{"formula": "monoclinic Co2TiAl4", "sg": "Cm, monoclinic", "xc": "r²SCAN", "density of states within about 0.2 eV of the Fermi energy [states/eV per atom]": 0.553}
{"formula": "tetragonal InScPI", "sg": "P4mm, tetragonal", "case": "under 4.5 GPa pressure", "xc": "LDA (VWN)", "density of states within about 0.2 eV of the Fermi energy [states/eV per atom]": 0.379, "average Fermi velocity [10⁵ m/s]": 4.208}
{"formula": "monoclinic Ba2LaNbO6", "sg": "C2/m, monoclinic", "xc": "AM05", "calculated band gap Eg [eV]": 3.05}
{"formula": "orthorhombic FeCoPtNi", "sg": "Pmmm, orthorhombic", "case": "-1% biaxial strain parallel to (001)", "xc": "GGA-PBE", "magnetic moment per atom [μB/atom]": 1.40, "measured": "unstrained Fe0.25Co0.25Ni0.25Pt0.25 (alloy, Fm-3m): saturation moment per atom 1.456 μB (50 K, isothermal magnetization curve)"}
{"formula": "Sr2NbAgO6", "sg": "Fm-3m", "xc": "MACE-MPA-0 (machine-learned potential)", "bulk modulus K [GPa]": 126}
{"formula": "monoclinic CdZnW2O8", "sg": "P2, monoclinic", "case": "+3% strain along [010], no Poisson relaxation", "xc": "LDA", "electron band mass [m₀]": 1.64}
{"formula": "Janus SnSSe", "sg": "P3m1", "xc": "B3PW91", "calculated band gap Eg [eV]": 1.82, "measured": "SnSSe (alloy, P-3m1): band gap 1.59 eV (nanostructure, diffuse reflectance)"}
{"formula": "ferberite (iron tungstate)", "sg": "P2/c, monoclinic", "case": "opposite spins on successive (001) layers", "xc": "GGA-PBE", "crystallographic density Dx [g/cm³]": 7.480, "average nearest-neighbor distance ⟨dNN⟩ [angstrom]": 1.904, "measured": "FeWO4 (ferberite, P2/c): density 7.5 g/cm³ (specific gravity)"}
{"formula": "orthorhombic Al2SiO5", "sg": "Cmcm, orthorhombic", "xc": "LDA", "remark": "doubtful: it includes the strain energy of another functional's geometry", "total-energy difference E − E_Pnma [meV atom⁻¹]": 41.32}
{"formula": "Co6ZrSiGe5", "sg": "P6mm", "xc": "SCAN", "volume per atom [Å3/atom]": 12.6}
{"formula": "cubic LiCuS", "sg": "F-43m, cubic", "case": "under 8 GPa pressure", "xc": "GGA-PBEsol", "εs": 9.7}
{"formula": "monoclinic Zn8S2Se3Te3", "sg": "Pm, monoclinic", "xc": "CHGNet 0.3.0+D3(BJ) (machine-learned potential)", "volume per atom [Å3/atom]": 23.7}
{"formula": "cubic zirconium oxysulfide", "sg": "P213, cubic", "xc": "GGA-PBE", "volume per atom [Å3/atom]": 15.8, "measured": "volume 15.40 Å³/atom (diffraction)"}
{"formula": "tetragonal Sr3FeMoO7", "sg": "I4mm, tetragonal", "xc": "GGA-PBE", "remark": "doubtful", "crystallographic density Dx [g/cm³]": 5.411, "average nearest-neighbor distance ⟨dNN⟩ [angstrom]": 2.111, "lattice constant a [angstrom]": 3.919, "unit-cell parameter c [angstrom]": 21.05, "mean bond length between the Mo site and its 6 nearest neighbours [angstrom]": 1.963}
{"formula": "tetragonal RuNiAl3", "sg": "I4mm, tetragonal", "xc": "GGA-PBEsol", "remark": "doubtful: it includes the strain energy of another functional's geometry", "heat of formation [eV atom⁻¹]": -0.59}
{"formula": "monoclinic MgZnSi2N4", "sg": "Pc, monoclinic", "case": "under 5 GPa pressure", "xc": "GGA-PBEsol", "calculated band gap Eg [eV]": 3.68}
{"formula": "hexagonal MgZnNF", "sg": "P-6m2, hexagonal", "xc": "GGA-PBEsol", "shear modulus (VRH average) [GPa]": 45.42, "E_Hill [GPa]": 120.9, "C11 [GPa]": 183.0, "C12 [GPa]": 120.3, "C13 [GPa]": 60.48, "C33 [GPa]": 226.4}
{"formula": "rhombohedral Fe3Au3O8", "sg": "R32, rhombohedral", "xc": "GGA-PBE", "remark": "doubtful", "volume per atom [Å3/atom]": 12.7}
{"formula": "trigonal NbWS3Te", "sg": "P3m1, trigonal", "case": "-3% biaxial strain parallel to (0001)", "xc": "r2SCAN+rVV10", "density of states within about 0.2 eV of the Fermi energy [states/eV per atom]": 0.271}
{"formula": "tetragonal Sr4Bi2O", "sg": "I4/mmm, tetragonal", "xc": "LAK", "calculated smallest direct gap [eV]": 1.282}
{"formula": "NbS2", "case": "sheet", "xc": "GGA-PBEsol", "frequency of the lowest Γ-point optical mode (negative values denote imaginary frequencies) [cm⁻¹]": 213.9}
{"formula": "TiSnS4", "case": "sheet, biaxial strain ε∥ = +1%", "xc": "LDA", "remark": "doubtful: the gap is so narrow that the bands may be crossed or inverted", "calculated band gap Eg [eV]": 0.04}
{"formula": "rock-salt GeS", "sg": "Fm-3m", "xc": "rev-vdW-DF2", "volume per atom [Å3/atom]": 19.8, "measured": "GeS (Pnma): volume 20.54 Å³/atom (diffraction)"}
{"formula": "tetragonal ordered Hf0.5Zr0.5O2", "sg": "P-4m2, tetragonal", "case": "-1.2% biaxial strain parallel to (001)", "xc": "GGA-PBEsol", "(001) out-of-plane strain [%]": 0.548}
{"formula": "rhombohedral HgIn", "sg": "R-3m, rhombohedral", "case": "biaxially strained by -2.25% in the (0001) plane, cell otherwise fixed", "xc": "rSCAN", "density of states within about 0.2 eV of the Fermi energy [states/eV per atom]": 0.411, "average Fermi velocity [10⁵ m/s]": 12.74}
{"formula": "trigonal InBP2", "sg": "P-3m1, trigonal", "xc": "r2SCAN+rVV10", "density of states within about 0.2 eV of the Fermi energy [states/eV per atom]": 0.338}
{"formula": "monoclinic Sc4AlGaN6", "sg": "C2/m, monoclinic", "case": "+0.8% biaxial strain parallel to (001)", "xc": "GGA-PBEsol", "frequency of the lowest Γ-point optical mode (negative values denote imaginary frequencies) [cm⁻¹]": 65.04, "mean clamped-ion dielectric constant": 9.473, "n∞ (orientational average)": 3.078}
{"formula": "tetragonal K2TiWO6", "sg": "P4/mmm, tetragonal", "xc": "GGA-PBE", "calculated band gap Eg [eV]": 0.00}
{"formula": "fcc cobalt", "xc": "LDA", "bulk modulus K [GPa]": 270, "measured": "bulk modulus 187 GPa (fcc)"}
{"formula": "tetragonal CaMgF4", "sg": "P4/mmm, tetragonal", "case": "-2% biaxial strain parallel to (100)", "xc": "PET-OMat-S (machine-learned potential)", "volume per atom [Å3/atom]": 11.9}
{"formula": "trigonal Cu2InAlSe4", "sg": "P-3m1, trigonal", "case": "under uniaxial strain of +1.5% in the [11-20] direction", "xc": "PET-MAD-S 1.6 (machine-learned potential)", "E(ε) − E(0) [meV atom⁻¹]": 0.967, "σ (uniaxial, tension positive) [GPa]": 0.847}
{"formula": "orthorhombic HfTi2VS8", "sg": "Pmmm, orthorhombic", "xc": "HSE06", "largest on-site spin moment [μ_B]": 1.424}